Calculated properties

SeO2 (P4_12_12) by r2SCAN+D3(BJ)-ATM => relative permittivity εr (electronic contribution, averaged over directions) 4.564, isotropically averaged refractive index n(λ → ∞) 2.136, birefringence Δn (ne − no) 0.114 [observed: SeO2 (P42/mbc): refractive index = 1.76 (at 589 nm), size of the birefringence = 0.03 (at 589 nm)]
Li2TlRhO4 (P2/m) by r2SCAN+D3(BJ)-ATM => relative permittivity εr (electronic contribution, averaged over directions) 6.150, isotropically averaged refractive index n(λ → ∞) 2.480
CsKC8N6 (Cm) by DFT-r2SCAN => relative permittivity εr (electronic contribution, averaged over directions) 2.257, isotropically averaged refractive index n(λ → ∞) 1.502
HgSc2Se2Te2 (C2), +3% biaxial strain in the (001) plane by r2SCAN+D3(BJ) => relative permittivity εr (electronic contribution, averaged over directions) 6.971, isotropically averaged refractive index n(λ → ∞) 2.640
CsIBr2 (P6_3/mmc) by DFT-r2SCAN => relative permittivity εr (electronic contribution, averaged over directions) 2.519, isotropically averaged refractive index n(λ → ∞) 1.587, birefringence Δn (ne − no) 0.475
AgIrS2 (P-3m1) by DFT-PBEsol (remark: doubtful) => relative permittivity εr (electronic contribution, averaged over directions) 21.94, isotropically averaged refractive index n(λ → ∞) 4.684
Bi2SO6 (Ccce) by r2SCAN+D3(BJ)-ATM => relative permittivity εr (electronic contribution, averaged over directions) 4.796, isotropically averaged refractive index n(λ → ∞) 2.190
TlHfS2Cl (P2_1/m), -1.5% uniaxial strain along [010] by DFT-PBEsol (remark: doubtful) => relative permittivity εr (electronic contribution, averaged over directions) 7.295, isotropically averaged refractive index n(λ → ∞) 2.701
Mg3CdZn4Se8 (P3m1) by DFT-PBEsol (remark: doubtful) => relative permittivity εr (electronic contribution, averaged over directions) 6.407, mean phonon thermal conductivity κph at a temperature of 300 K 5.888 W/mK, lattice thermal conductivity perpendicular to the c axis at 300 K 7.112 W/mK, c-axis κ_lat at 300 K 3.439 W/mK, Tr(κL)/3 at 300 K with zero isotopic mass variance 6.113 W/mK, isotropically averaged refractive index n(λ → ∞) 2.531
NaLiIn2Se4 (I-4) by HLE16 => relative permittivity εr (electronic contribution, averaged over directions) 4.280, isotropically averaged refractive index n(λ → ∞) 2.069, birefringence Δn (ne − no) 0.079
MgBi2S6 (C2/m) by DFT-PBEsol (remark: doubtful) => relative permittivity εr (electronic contribution, averaged over directions) 11.51, isotropically averaged refractive index n(λ → ∞) 3.393
CsKAg2ZrS4 (P2) by DFT-r2SCAN => relative permittivity εr (electronic contribution, averaged over directions) 4.299, isotropically averaged refractive index n(λ → ∞) 2.074
baddeleyite-type TaNO by r2SCAN+D3(BJ)-ATM => relative permittivity εr (electronic contribution, averaged over directions) 7.896, isotropically averaged refractive index n(λ → ∞) 2.810
BaSrCaF6 (Imm2) by DFT-r2SCAN => relative permittivity εr (electronic contribution, averaged over directions) 2.225, isotropically averaged refractive index n(λ → ∞) 1.492 [observed: BaSrCaF6 (alloy, Fm-3m): refractive index = 1.4458 (at 1539 nm, prism critical-angle refractometry)]
Rb2Na3LiH6 (C2) by DFT-r2SCAN => relative permittivity εr (electronic contribution, averaged over directions) 2.832, isotropically averaged refractive index n(λ → ∞) 1.683
Cs3RbAu2AsP (Pm), on the lattice of Cs3KAu2AsP by DFT-PBEsol (remark: doubtful) => relative permittivity εr (electronic contribution, averaged over directions) 7.493, isotropically averaged refractive index n(λ → ∞) 2.737
CsLi2As (Pmmn) by DFT-PBEsol (remark: doubtful) => relative permittivity εr (electronic contribution, averaged over directions) 6.525, mean phonon thermal conductivity κph at a temperature of 300 K 1.400 W/mK, Tr(κL)/3 at 300 K with zero isotopic mass variance 1.419 W/mK, isotropically averaged refractive index n(λ → ∞) 2.554
CuBC4N4 (P-43m), -4.5% uniaxial strain along [001] by EV93 => relative permittivity εr (electronic contribution, averaged over directions) 3.187, isotropically averaged refractive index n(λ → ∞) 1.785, birefringence Δn (ne − no) -0.051
Zn7S3Te4 (Imm2) by DFT-PBEsol (remark: doubtful) => relative permittivity εr (electronic contribution, averaged over directions) 8.142, isotropically averaged refractive index n(λ → ∞) 2.853
In2C3N6 (R32) by DFT-PBEsol => relative permittivity εr (electronic contribution, averaged over directions) 4.298, isotropically averaged refractive index n(λ → ∞) 2.073, birefringence Δn (ne − no) 0.677
Ba4N2HI (R-3m), +2.25% uniaxial strain along [0001] by DFT-PBEsol (remark: doubtful) => relative permittivity εr (electronic contribution, averaged over directions) 6.527, isotropically averaged refractive index n(λ → ∞) 2.555
ScGe2SbSe2S3 (Cm) by DFT-PBEsol (remark: doubtful) => relative permittivity εr (electronic contribution, averaged over directions) 21.66, isotropically averaged refractive index n(λ → ∞) 4.654
Cs6OSe2 (P-3m1) by r2SCAN+D3(BJ) => relative permittivity εr (electronic contribution, averaged over directions) 4.002, isotropically averaged refractive index n(λ → ∞) 2.000, birefringence Δn (ne − no) 0.015
PbAg2SiSTe3 (Cm) by DFT-PBEsol (remark: doubtful) => relative permittivity εr (electronic contribution, averaged over directions) 13.05, isotropically averaged refractive index n(λ → ∞) 3.612
Ti3Pt3Ge2C (I-4m2) by DFT-PBEsol (remark: doubtful) => relative permittivity εr (electronic contribution, averaged over directions) 20.47, isotropically averaged refractive index n(λ → ∞) 4.525
CaLa2SiO6 (R-3) by EV93 => relative permittivity εr (electronic contribution, averaged over directions) 4.585, isotropically averaged refractive index n(λ → ∞) 2.141, birefringence Δn (ne − no) -0.053
KTlS3 (Cmc2_1), +2.25% shear strain between [001] and [010] by DFT-r2SCAN (remark: doubtful) => relative permittivity εr (electronic contribution, averaged over directions) 5.896, isotropically averaged refractive index n(λ → ∞) 2.428
MgCdHgTe3 (Cm) by DFT-PBEsol (remark: doubtful) => relative permittivity εr (electronic contribution, averaged over directions) 9.112, mean phonon thermal conductivity κph at a temperature of 300 K 1.714 W/mK, Tr(κL)/3 at 300 K with zero isotopic mass variance 1.724 W/mK, isotropically averaged refractive index n(λ → ∞) 3.018
Ba3MoO6 (C2/m), +1.5% biaxial strain in the (001) plane, other dimensions held by AK13 => relative permittivity εr (electronic contribution, averaged over directions) 4.211, isotropically averaged refractive index n(λ → ∞) 2.052
LiZrNO (Pmmn) by DFT (LDA) => relative permittivity εr (electronic contribution, averaged over directions) 6.660, isotropically averaged refractive index n(λ → ∞) 2.581
GaAsO4 (I41/amd) by DFT (LDA) => relative permittivity εr (electronic contribution, averaged over directions) 4.340, isotropically averaged refractive index n(λ → ∞) 2.083, birefringence Δn (ne − no) 0.154
Mg3Sb2O8 (R-3m) by DFT-PBEsol => relative permittivity εr (electronic contribution, averaged over directions) 3.865, isotropically averaged refractive index n(λ → ∞) 1.966